Calculated properties

Task: estimate the DFT (LDA) result for wurtzite gallium(III) nitride (using the AlN cell parameters) (remark: without LO-TO splitting).
Answer: maximum zone-center phonon frequency (no LO-TO splitting) 777 cm^-1
As measured, unstrained GaN (P63mc) has a highest zone-centre phonon of 692 cm⁻¹ (300 K, inelastic x-ray scattering).

Q: What does GFN1-xTB (tight binding) give for SbB<sub>5</sub>N<sub>6</sub> (R32) (remark: without LO-TO splitting)?
A: The maximum zone-center phonon frequency (no LO-TO splitting) is 1526 cm^-1.

Task: estimate the GFN1-xTB (tight binding) result for Ge3Si (C2/m) (-2% biaxial strain in the (001) plane) (remark: without LO-TO splitting).
Answer: maximum zone-center phonon frequency (no LO-TO splitting) 451 cm^-1

Q: What does PET-OMat-S+D3(BJ) (machine-learned potential) give for Al<sub>4</sub>PAs<sub>3</sub> (R3m) (remark: without LO-TO splitting)?
A: The maximum zone-center phonon frequency (no LO-TO splitting) is 441 cm^-1.

Q: What does MACE-MPA-0 (machine-learned potential) give for LiAgClBr (P4/mmm) ((100) biaxial strain, ε = -1.2%) (remark: without LO-TO splitting)?
A: The maximum zone-center phonon frequency (no LO-TO splitting) is 151 cm^-1.

Task: estimate the DFT-r2SCAN result for NbWCN (Pmm2) ((010) biaxial strain, ε = -3%) (remark: without LO-TO splitting).
Answer: maximum zone-center phonon frequency (no LO-TO splitting) 709 cm^-1

Q: What does MACE-MPA-0 (machine-learned potential) give for titanium orthosilicate (P2) (remark: without LO-TO splitting)?
A: The maximum zone-center phonon frequency (no LO-TO splitting) is 1045 cm^-1.

Task: estimate the DFT-PBEsol result for strontium tin oxide (Pm-3m) (using the SrTiO<sub>3</sub> cell parameters) (remark: without LO-TO splitting).
Answer: maximum zone-center phonon frequency (no LO-TO splitting) 886 cm^-1

Task: estimate the PET-OMat-S (machine-learned potential) result for Li<sub>2</sub>Cu<sub>2</sub>WS<sub>4</sub> (I-42m) (remark: without LO-TO splitting).
Answer: maximum zone-center phonon frequency (no LO-TO splitting) 470 cm^-1

Q: What does DFT-PBEsol give for BaMg2Pb (P4/mmm) (remark: without LO-TO splitting)?
A: The maximum zone-center phonon frequency (no LO-TO splitting) is 195 cm^-1.

Task: estimate the DFT-PBE result for dimercury dichloride (I4<sub>1</sub>/amd) (remark: doubtful: it relaxed to a cell whose proportions differ from the given one's by over 8%; without LO-TO splitting).
Answer: maximum zone-center phonon frequency (no LO-TO splitting) 187 cm^-1
As measured, HgCl (I4/mmm) has a highest zone-centre phonon of 270 cm⁻¹ (A1g symmetric Hg-Cl stretch, Raman).

Q: What does DFT-PBE give for a two-dimensional structure of Sb<sub>3</sub>GaSe<sub>4</sub>Te<sub>2</sub> (under an in-plane biaxial strain of +1.5%) (remark: without LO-TO splitting)?
A: The maximum zone-center phonon frequency (no LO-TO splitting) is 238 cm^-1.

Task: estimate the DFT-PBEsol result for YHF (F-43m) (external pressure of 12 GPa) (remark: without LO-TO splitting).
Answer: maximum zone-center phonon frequency (no LO-TO splitting) 1087 cm^-1

Q: What does PET-MAD-S 1.6 (machine-learned potential) give for AuCu<sub>3</sub>Sn<sub>4</sub> (Pmma) (remark: without LO-TO splitting)?
A: The maximum zone-center phonon frequency (no LO-TO splitting) is 235 cm^-1.

Q: What does DFT (LDA) give for GeSi<sub>3</sub>O<sub>8</sub> (C2) (remark: without LO-TO splitting)?
A: The maximum zone-center phonon frequency (no LO-TO splitting) is 1133 cm^-1.

Task: estimate the DFT-r2SCAN result for L12 Au<sub>3</sub>Cu ((001) biaxial strain, ε = +1.5%) (remark: without LO-TO splitting).
Answer: maximum zone-center phonon frequency (no LO-TO splitting) 157 cm^-1